r2SCAN meta-GGA run on MgTl2SiTe3Se in Cm, no. 8 finished: volume = 31.4 Å³/atom
DFT-LDA run on BaAuZn2Si in I4mm, no. 107 finished: volume = 20.0 Å³/atom
WC run on Cd2Sn2PAs3 in C2, no. 5 finished: volume = 27.7 Å³/atom
r2SCAN+D3(BJ) run on ordered W0.5Mo0.5S2 in Cmm2, no. 35 finished: volume = 18.2 Å³/atom
DFT (PBEsol) run on NaPdO6I in P312, no. 149 finished: volume = 13.1 Å³/atom
DFT (PBEsol) run on Zr4Os in P-1 finished: volume = 20.0 Å³/atom
SevenNet-l3i5 (machine-learned potential) run on SrMg2P2 in P-3m1 finished: volume = 23.4 Å³/atom
HSE06 hybrid DFT run on ZrNbSb in Fmmm finished: volume = 20.9 Å³/atom
MACE-MPA-0 (machine-learned potential) run on Hf5ScMn2Ru4 in I4/mmm, no. 139 finished: volume = 16.6 Å³/atom
PET-OMat-S (machine-learned potential) run on SrRh2Ga2 in Fddd finished: volume = 21.0 Å³/atom
DFT (PBEsol) run on CaAg2ZnF8 in C2/m, no. 12 finished: volume = 14.3 Å³/atom
DFT (PBEsol) run on CaAuAl in P4/nmm, no. 129 finished: volume = 21.7 Å³/atom
r2SCAN meta-GGA run on K2NbCl2Br4 in C2/m, no. 12 finished: volume = 30.3 Å³/atom
DFT (PBEsol) run on NaBi3O4Br2 in Amm2 finished: volume = 19.2 Å³/atom
HSE12s run on BeZnCuGaS4 in I-4, no. 82 finished: volume = 17.9 Å³/atom
r2SCAN meta-GGA run on Y6Ga2O in Fm-3m, no. 225 finished: volume = 23.7 Å³/atom
r2SCAN meta-GGA run on Y3Te2Se in I4/mmm, no. 139 finished: volume = 27.7 Å³/atom
SevenNet-l3i5 (machine-learned potential) run on NbTa7Mo in Imm2, no. 44 finished: volume = 18.0 Å³/atom
PET-OMAD-S (machine-learned potential) run on Mo2Ru5Cu in Amm2, no. 38 finished: volume = 13.5 Å³/atom
DFT (PBEsol) run on La4InGa2 in R-3m, no. 166 finished: volume = 28.7 Å³/atom
DFT (PBEsol) run on AlInN2 in P3m1 finished: volume = 12.9 Å³/atom
r2SCAN meta-GGA run on Mg4CdHgSe6 in P1, no. 1 finished: volume = 27.1 Å³/atom
PET-MAD-S 1.6 (machine-learned potential) run on InGe3 in I4/mmm, no. 139 finished: volume = 20.6 Å³/atom
DFT (PBEsol) run on CsHO in Pnma finished: volume = 17.5 Å³/atom
SevenNet-0 (machine-learned potential) run on TaIr3 in R-3m, no. 166 finished: volume = 15.2 Å³/atom; vs experiment: TaIr3 (Pm-3m): volume = 14.70 Å³/atom (diffraction)
PBE0 run on BaSr2SnO in P4/mmm, no. 123 finished: volume = 29.1 Å³/atom
r2SCAN meta-GGA run on SrPd2ZnAl in I-4m2, no. 119 finished: volume = 20.0 Å³/atom
MACE-MPA-0 (machine-learned potential) run on YRu2AsP in Fmm2, no. 42 finished: volume = 16.9 Å³/atom
PET-MAD-S 1.6 (machine-learned potential) run on LiBi in P4/mmm, no. 123 finished: volume = 23.8 Å³/atom
r2SCAN meta-GGA run on BaTiS4 in C2/c, no. 15 finished: volume = 28.0 Å³/atom
HSE06 hybrid DFT run on NaMg2AlSe4 in I-42m finished: volume = 26.4 Å³/atom
rev-vdW-DF2 run on ordered Al0.5Ga1.5Te5 in Cm, no. 8 finished: volume = 32.2 Å³/atom